compound, space group, system, theory, volume [Å³ per atom], measured
copper aluminum oxide, I-42d, -, BLYP, 11.7, CuAlO2 (R-3m): volume 10.04 Å³/atom (diffraction)
Nb4ScTa3, P4/mmm, -, r2SCAN, 18.5, -
AuPdPt10, C2/m, -, OFR2, 15.2, -
O6OsSr2, P-3, -, PBEsol, 12.4, -
RuPd, P-3m1, -, LDA, 13.7, -
MgY2B6, P6/mmm, -, r2SCAN, 11.4, -
GaInN4Sc2, Cmmm, -, LDA, 10.8, -
Cu4Ni, I4/m, -2.4% biaxial strain parallel to (001), EAM (force field), 11.6, -